Calculated properties

We ran DFT-PBEsol on elemental barium in Im3̄m, #229 and found that its compression modulus is 9 GPa. Measurements on it find a bulk modulus of 10.3 GPa (300 K).
When GeSi₉W₅ in Fmm2, #42 is calculated with PET-OMat-S (machine-learned potential), the mean atomic volume is 13.8 Å^3/atom.
When GeLi₂MoS₆ in R3̄, #148 is calculated with DFT (LDA), the mean density of states in a window of roughly ±0.2 eV centred on E_F is 0.248 states/eV per atom.
We ran PET-OMat-S (machine-learned potential) on CaO₆SrTi₂ in Amm2, #38 (biaxially strained by -2% in the (001) plane) and found that its strain energy per atom is 10.26 meV atom⁻¹ and its mean in-plane stress σ_∥ (positive = tensile) is -6.920 GPa.
When AsGa₄P₂Sb in Pmm2, #25 (biaxially strained by +1% in the (100) plane) is calculated with DFT-PBE, the d_max from P to its first coordination shell is 2.453 angstrom and the strain along the (100) plane normal is -0.472 %.
We ran DFT (r2SCAN) on AlGaNSb in Pmm2, #25 and found that its mean atomic volume is 18.5 Å^3/atom.
When WCrCN in I-4m2 (at 6 GPa) is calculated with DFT (r2SCAN), the total magnetic moment per atom is 0.60 Bohr magnetons per atom.
We ran SevenNet-0 (machine-learned potential) on O₂S₂ScTa in R3̄m, #166 and found that its elastic stiffness c11 is 231.9 GPa, its elastic stiffness c12 is 192.3 GPa, its elastic stiffness c13 is 84.29 GPa, its elastic stiffness c33 is 158.1 GPa and its elastic stiffness c44 is -61.02 GPa.
We ran mBJ on CdGeO₇SiSn in P1, #1 (+2.4% strain applied along the [010] axis) and found that its electron effective mass m* is 0.40 m_e.
We ran PET-OMat-S+D3(BJ) (machine-learned potential) on cubic perovskite strontium tin oxide (-1% strain applied along the [111] axis) and found that its mean atomic volume is 13.6 Å^3/atom. Experimentally, unstrained SrSnO3 (Pnma) has a volume of 13.13 Å³/atom (diffraction).
We ran DFT (r2SCAN) on Co5Pt2Cu in P3m1 (+1% biaxial strain in the (0001) plane) and found that its total magnetic moment per atom is 1.21 Bohr magnetons per atom.
We ran DFT-PBEsol on Co₃FeNi₃Pd in P4̄m2, #115 (uniaxially strained by +2.4% along [001], zero transverse strain) and found that its total magnetic moment per atom is 1.22 Bohr magnetons per atom.
When wurtzite indium monoantimonide (biaxially strained by -1% in the (0001) plane) is calculated with DFT-PBEsol, the mean atomic volume is 34.2 Å^3/atom. Measurements on unstrained InSb (F-43m) find a volume of 33.85 Å³/atom (diffraction).
We ran DFT (LDA) on boron monoarsenide in P6₃/mmc, #194 and found that its mean atomic volume is 17.6 Å^3/atom. In the lab, BAs (F-43m) shows a volume of 13.63 Å³/atom (diffraction).
We ran DFT-PBE on Ba2MnCdO4 in P4/mmm (+2.4% biaxial strain in the (001) plane) and found that its mean density of states in a window of roughly ±0.4 eV centred on E_F is 0.146 states/eV per atom and its maximum local spin moment is 2.679 μB.
We ran DFT-PBEsol on gallium monophosphide in Pa3̄, #205 and found that its calculated minimum direct band gap is 0.213 eV. Measurements on GaP (zincblende, F-43m) find a smallest direct gap of 2.8 eV (0 K).
When C₇Si₆Sn in R3m, #160 (biaxially strained by -1% in the (112̄0) plane) is calculated with GFN1-xTB (tight binding) (remark: doubtful), the electron effective mass m* is 0.70 m_e.
When C40 CrSi2 in P6222 (+3% uniaxial strain along [0001]) is calculated with GW (G0W0 from PBE), the calculated band-gap energy is 0.54 eV. Experiment gives unstrained CrSi2 (P6222) a band gap of 0.35 eV.
When In3ScO6 in R32 is calculated with DFT-PBEsol, the electron effective mass m* is 0.27 m_e.
When CaCd₄Sb₄Sr in C2/m, #12 is calculated with DFT-PBEsol, the mean atomic volume is 28.8 Å^3/atom.
When stannite Cu2CdSnSe4 in I-42m (at 4 GPa) is calculated with DFT (LDA), the mean atomic volume is 22.3 Å^3/atom. Measurements on Cu2CdSnSe4 (I-42m) at ambient pressure find a volume of 24.26 Å³/atom (diffraction).
When Co₁₂Mn₁₆Sm in I4̄3m, #217 is calculated with DFT-PBE, the heat of formation is 0.15 eV per atom.
When SbSe₅Ta in I4mm, #107 (at 20 GPa) is calculated with optB88-vdW, the calculated band-gap energy is 0.00 eV.
We ran DFT-PBEsol on Ba₂LaO₆Ta in Fm3̄m, #225 (remark: without LO-TO splitting) and found that its top zone-centre optical mode is 821 cm-1.